DFT results

## Al₅PAs₃Sb (112̄0) surface [R3m, No. 160], film thickness 8.1 Å
r2SCAN meta-GGA results
ionisation energy: 5.40 eV

## CdCl2-type NiCl2 [R-3m], sheet, 2 layers
PBE+D2 results
ionisation energy: 6.47 eV

## cubic GaSb (110) surface, film thickness 12.8 Å
SCAN results
ionisation energy: 4.56 eV
measured: ionisation energy 4.79 eV (single crystal, (110) face, 1x1 surface)

## Janus SnSSe [P3m1, No. 156], 2D form, 3-layer stack
PBE0@PBE results
remark: doubtful
ionisation energy: 7.23 eV

## antifluorite Rb2S [Fm-3m], (111) surface, 18.1 Å film
PBE+D3 results
ionisation energy: 2.91 eV

## lonsdaleite (C) [P63/mmc], (10-11) surface, 16.4 Å film, hydrogen-capped
DFT (PBE) results
ionisation energy: 2.96 eV

## SiS2 [P42/nmc], sheet, 4 layers
PBE+D3(BJ) results
ionisation energy: 5.53 eV

## 2H-SnS₂ [P3̄m1, No. 164], 2D form, 2-layer stack
HSE06 hybrid DFT results
ionisation energy: 7.31 eV
measured: SnS2 (P-3m1): ionisation energy 6.44 eV (single crystal, 300 K, slight surface contamination, possible band bending, XPS)

## 3R-WS₂, 2D form, 3-layer stack
HSE06@PBE results
remark: doubtful
ionisation energy: 5.20 eV
measured: WS2 (R3m): ionisation energy 5.74 eV (film, 1 layer)

## MgGeN₂ (112̄0) surface [P3m1, No. 156], film thickness 6.4 Å
RPBE results
ionisation energy: 4.70 eV

## ordered Ga₀.₅Al₀.₅Sb (112̄0) surface [R3m, No. 160], film thickness 8.8 Å
r2SCAN meta-GGA results
ionisation energy: 4.93 eV

## ferroelectric orthorhombic ZrO₂ (100) surface, film thickness 5.3 Å
RPBE results
ionisation energy: 7.16 eV